Computed values

At the optB88-vdW level, HfTiTe4 (P-3m1) (remark: doubtful: it includes the strain energy of another functional's geometry) shows a formation energy of -0.76 eV atom⁻¹.
At the r²SCAN level, C1 Nb1 (P63/mmc, No. 194) shows an average volume per atom of 11.2 Å³ per atom. As measured, C1 Nb1 (Fm-3m) has a volume of 11.16 Å³/atom (diffraction).
According to Stillinger-Weber (force field), ordered Hg0.5Zn0.5Se (P3m1, No. 156) has a G_Hill of 22.50 GPa, an E_Hill of 59.87 GPa, a second-order elastic constant C11 of 100.4 GPa, a second-order elastic constant C12 of 47.18 GPa, a second-order elastic constant C13 of 38.57 GPa and a second-order elastic constant C33 of 84.49 GPa.
At the r²SCAN level, Ba3 Hf1 O7 Ti1 (I4mm, No. 107) (fixed Sr3HfTiO7 cell) shows a nearest-neighbor distance averaged over all atoms of 2.131 Å and an average distance from the Ba site to its first coordination shell of 2.784 Å.
According to RPBE, Ca1 Pd5 (P6/mmm, No. 191) (+1.6% (0001) biaxial strain) has an average volume per atom of 19.4 Å³ per atom. Experiment gives unstrained Ca1 Pd5 (P6/mmm) a volume of 16.15 Å³/atom (diffraction).
According to PBE+D3, ordered In0.5Ga0.5S (P-6m2, No. 187) has an average volume per atom of 24.5 Å³ per atom.
At the revPBE level, Na6SbBi (P-6m2) (-1% uniaxial strain along [0001]) shows an average volume per atom of 31.7 Å³ per atom.
According to HSE06, Al2 In1 Lu1 O6 (Cm, No. 8) has a theoretical electronic band gap of 4.93 eV.
According to PET-OMAD-S (machine-learned potential), Hg1 S2 Te2 Zn3 (P3m1, No. 156) has a minimum optical phonon frequency ω_min at the Γ point (imaginary modes negative) of 19.68 cm-1.
According to MACE-MPA-0 (machine-learned potential), Fe6 Ni1 Pt1 (P4/mmm, No. 123) (-2.25% (110) biaxial strain) has an average volume per atom of 12.3 Å³ per atom.
According to PBE+U, Cr1 Mn9 O16 V2 (C2/m, No. 12) has a magnetization M of 0.46 μB per atom.
At the r²SCAN level, Ir1 Mn1 O6 Sr2 (P21/c, No. 14) shows a magnetization M of 0.20 μB per atom.
According to PBEsol, ordered Mo0.5W0.5B4 (C2/m, No. 12) (+1.2% uniaxial strain parallel to [001]) has an average volume per atom of 8.5 Å³ per atom.
According to rigid-ion Morse (force field), ZrO2 (P42/nmc) (-2% uniaxial strain along [110]) (remark: doubtful) has an elastic strain energy of 9.025 meV atom⁻¹ and a longitudinal stress in uniaxial tension (+) or compression (−) of -13.23 GPa.
At the WC level, 15R-SiC shows a me* of 0.35 m0. Experiment gives it an electron mass of 1 m_e (15R).
At the MACE-MPA-0 (machine-learned potential) level, Ge2 Mg1 O4 Zn1 (Cm, No. 8) shows a maximum phonon frequency at Γ (simulation cell) of 565.1 cm-1 and a relative energy taking the Pm atomic ordering with 50% unlike-species pairs as zero of 8.495 meV atom⁻¹.